Computed values

formula	symmetry	theory	largest atomic spin magnetic moment [Bohr magnetons]	experiment
Ca4IrO6	R-3c	DFT-PBEsol	0.430	ordered moment 0.42 μB (for Ir, taking the moments' arrangement from a calculation, at 4 K, by neutron diffraction, on a powder)
Rb4IrO4	C2/m	hybrid DFT (HSE06)	1.433	-